rutile iridium(IV) oxide, at 1.5 GPa | PBE | volume: 10.9 Å³ per atom [observed: IrO2 (P42/mnm) at ambient pressure: volume 10.68 Å³/atom (diffraction)]
GaScN2 [P3m1] | PBEsol | volume: 12.8 Å³ per atom
nickeline (nickel monoarsenide) [P6₃/mmc, #194], at 4 GPa | r²SCAN | volume: 13.7 Å³ per atom [observed: NiAs (P63/mmc) at ambient pressure: volume 14.07 Å³/atom (diffraction)]
L12 Ni3Ge [Pm-3m], at 8 GPa | SevenNet-0 (machine-learned potential) | volume: 10.9 Å³ per atom
SbGa₂AlN₄ [P4̄m2, #115] | PET-OMat-S (machine-learned potential) | volume: 13.0 Å³ per atom
hexagonal tungsten monocarbide [P6̄m2, #187], +1.2% uniaxial strain along [0001] | MACE-MPA-0 (machine-learned potential) | volume: 10.3 Å³ per atom [observed: unstrained WC (P-6m2): volume 10.38 Å³/atom (diffraction)]
RuIrGeSi [P4mm] | r²SCAN+SOC | volume: 13.5 Å³ per atom
KLaTe₂ [R3̄m, #166] | rSCAN | volume: 39.3 Å³ per atom [observed: volume 38.36 Å³/atom (diffraction)]
NbWCo6 [P-6m2] | r²SCAN | volume: 11.4 Å³ per atom
ZrHfN₂ [R3̄m, #166] | LDA | volume: 11.4 Å³ per atom
T2-MgAl₂C₂ [P3̄m1, #164], +0.8% biaxial strain in the (11-20) plane | PET-OMat-S (machine-learned potential) | volume: 11.7 Å³ per atom [observed: unstrained MgAl2C2 (P-3m1): volume 11.49 Å³/atom (298 K, diffraction)]
K₄I₃F [Pm3̄m, #221] | PBE | volume: 41.9 Å³ per atom